Compound & Space group & System & observed & Functional & Remark & Result \\
\hline
Sr₂MgCdAs₂Se & P2/m & - & - & r2SCAN & - & ΔHf -1.38 eV per atom \\
OsSeS & Pca21 & - & - & HSE06 & - & theoretical minimum vertical gap between the valence and conduction bands 0.81 eV; theoretical band gap including spin-orbit coupling 0.43 eV \\
LiNiN & Pmc2₁ & - & - & r2SCAN & - & highest magnetic moment on any atom 0.83 μ_B; μ_0M_s 0.00 T; energy of the lowest non-ferromagnetic order relative to the ferromagnetic state -93 meV per magnetic atom \\
BiSe₂ & P3̄m1 & - & - & r2SCAN+rVV10 & - & cell volume per atom 26.7 Å³/atom \\
Cs₂InCr₂HfSe₈ & C2/m & - & - & r2SCAN & - & calculated density 4.99 g cm⁻³; decomposition energy ΔEd (compound minus competing phases) 63 meV per atom; cohesive energy per atom 3.77 eV per atom; DOS at the Fermi level 0.36 per eV per atom \\
LaRu₃Si₂ & P6/mmm & - & LaRu3Si2 (P63/m): volume = 16.55 Å³/atom (diffraction) & r2SCAN & - & cell volume per atom 16.7 Å³/atom \\
BaS₂ & C2/c & - & - & r2SCAN & - & ΔHf -1.67 eV per atom \\
TlInW₂O₈ & P3̄m1 & - & - & HSE06 & - & theoretical minimum vertical gap between the valence and conduction bands 5.80 eV; theoretical band gap including spin-orbit coupling 5.66 eV \\
TaW₃C₄ & P6̄m2 & - & - & r2SCAN & - & calculated density 15.19 g cm⁻³; decomposition energy ΔEd (compound minus competing phases) 118 meV per atom; cohesive energy per atom 7.98 eV per atom; DOS at the Fermi level 0.33 per eV per atom \\
K₂Nb₃S₆ & P6₃/mcm & - & - & r2SCAN & - & K0 62 GPa \\
Sc₄TaC₄ & C2/m & - & - & PBEsol & - & ΔHf -0.60 eV per atom \\
Sr₂Ca₂Ge₂S₃ & R3̄m & - & - & r2SCAN+rVV10 & - & cell volume per atom 25.0 Å³/atom \\
BiAsO₄ & I4₁/a & - & - & r2SCAN+rVV10 & - & energy gain upon hole self-trapping 0.11 eV; self-trapped hole level depth 0.88 eV \\
KY2CuTeSe3 & Cmcm & - & - & r2SCAN+rVV10 & - & ΔHf -1.67 eV per atom \\
Co₂GeSb₃ & Pm & - & - & r2SCAN & - & cell volume per atom 19.0 Å³/atom \\
ZnAl₂SnN₄ & I4̄ & - & - & r2SCAN & - & theoretical band-gap energy 2.21 eV \\
Zr₃TaN₄ & Pm3̄m & - & - & r2SCAN+rVV10 & - & calculated density 9.15 g cm⁻³; decomposition energy ΔEd (compound minus competing phases) 118 meV per atom; cohesive energy per atom 7.45 eV per atom; DOS at the Fermi level 0.35 per eV per atom \\
BeAl₁₅Hf₇AsO₄₀ & P1 & - & - & r2SCAN0 & - & theoretical band-gap energy 7.15 eV \\
IrSiTe & C2/c & - & - & DD-r2SCANH with spin-orbit coupling & - & theoretical band-gap energy 1.31 eV \\
RaLa₉Ge₂S₈ & P4/nmm & - & - & r2SCAN & - & ΔHf -2.13 eV per atom \\
Mn₃Bi & Cmcm & - & - & r2SCAN & - & cell volume per atom 19.3 Å³/atom \\
φ-AgIn₂ & I4/mcm & - & - & r2SCAN & - & K0 61 GPa \\
Li₇Ag₃₂AuF₄₀ & P1 & - & - & r2SCAN & - & magnetic moment 0.00 Bohr magnetons per atom \\
Ta5SeS2 & P4mm & - & - & r2SCAN+D4 & - & magnetic moment 0.00 Bohr magnetons per atom \\
Ga₃IO₈ & P4̄2₁m & - & - & r2SCAN+rVV10 & - & ΔHf -1.41 eV per atom \\
cubic spinel Ge₃N₄ & - & Hᵢ defect & - & r2SCAN & - & M_tot(host cell + one H atom) − M_tot(host cell) 0.00 μ_B \\
SmCo₂RuB₂ & Cmmm & - & - & r2SCAN & 4f levels left out & theoretical band-gap energy 0.00 eV \\
TiFeSb & P42/mmc & - & - & r2SCAN & - & calculated density 6.98 g cm⁻³; decomposition energy ΔEd (compound minus competing phases) 111 meV per atom; cohesive energy per atom 4.23 eV per atom; DOS at the Fermi level 0.56 per eV per atom \\
Ni₃IrS₈ & P3̄m1 & (0001) facet, slab: large & - & the study of adsorption in BEEF-vdW (on RPBE's structures) & - & Bayesian error estimate σ for the adsorption energy of hydrogen (BEEF-vdW) 0.10 eV; Bayesian error estimate σ for the adsorption energy of sulfur (BEEF-vdW) 0.08 eV; BEEF-vdW ensemble standard deviation of E_ads(H) − E_ads(S) 0.09 eV \\
CeMgZr3N6 & Cmc21 & - & - & r2SCAN & - & magnetic moment 0.00 Bohr magnetons per atom \\
LiHgGaS₃ & C222₁ & - & - & HSE06 & - & theoretical minimum vertical gap between the valence and conduction bands 2.44 eV; calculated density 4.71 g cm⁻³ \\
ThHf₂N₂ & R3̄m & (011̄5) facet & - & r2SCAN & - & E_vac − EF 3.04 eV \\